PbSnF6 (R-3) by r²SCAN => mean atomic volume 13.5 Å³/atom
C<sub>6</sub>Cl<sub>8</sub>Mg<sub>3</sub>Na<sub>2</sub> (P-3m1) by mBJ => calculated mBJ band gap indirectness (E<sub>dir</sub> − E<sub>g</sub>) 0.00 eV
FeCl2 (I-42d) by r2SCAN+U => mean atomic volume 27.0 Å³/atom; vs lab value: FeCl2 (R-3m): volume = 21.91 Å³/atom (diffraction)
Heusler Ru2TiSn (Fm-3m) by r²SCAN => formation energy per atom -0.65 eV per atom
MnWN2 (P63/mmc) by r²SCAN => mean atomic volume 10.1 Å³/atom
CaCdCs<sub>4</sub>Se<sub>4</sub> (Pban) by HSE06 => calculated electronic band gap 3.08 eV
AlBe<sub>4</sub>PS<sub>4</sub> (P2<sub>1</sub>) by PBE => mean atomic volume 15.8 Å³/atom
rhombohedral FeVMoO7 (iron vanadium molybdenum oxide) (R-3, no. 148) by r2SCAN+U => formation energy per atom -1.97 eV per atom
SnBrCl (R-3) by r2SCAN+rVV10 => formation energy per atom -0.96 eV per atom
Gd2AgGa3 (P3m1) by r²SCAN => total magnetic moment per atom 0.00 μB per atom
B<sub>2</sub>CdO<sub>4</sub> (P2<sub>1</sub>/c) by HSE06 => calculated electronic band gap 5.10 eV
BaBi<sub>3</sub>Cs<sub>3</sub>Mg<sub>2</sub> (Pmmn) by r2SCAN+rVV10 => density ρ 5.21 g/cm³, energy above the lowest-energy combination of other phases 57 meV atom⁻¹, cohesive energy per atom 2.44 eV per atom